Calculated properties

| compound | symmetry | lab value | method | B_0 [GPa] |
|---|---|---|---|---|
| CaSr7 | No. 225 | - | r2SCAN | 12 |
| InLaPdRh | No. 187 | - | r2SCAN | 85 |
| AgPtSc4 | No. 216 | - | r2SCAN | 85 |
| C3Hf4 | No. 166 | - | r2SCAN | 183 |
| CsPt2Se3 | No. 166 | - | r2SCAN+rVV10 | 33 |
| Bi2ITe | No. 166 | bulk modulus = 37 GPa (powder, synchrotron XRD in a diamond anvil cell) | r2SCAN+rVV10 | 22 |
| Cl3Rb | No. 62 | - | r2SCAN+rVV10 | 16 |
| BaF4Sr | No. 166 | - | r2SCAN | 67 |
| SiTi3 | No. 59 | - | r2SCAN | 143 |
| Mg3Rh2Sn2 | No. 166 | - | r2SCAN | 97 |
| C10H6CdN10O6 | No. 15 | - | r2SCAN+rVV10 | 20 |
| BBa2Ir2Sn2 | No. 12 | - | r2SCAN | 46 |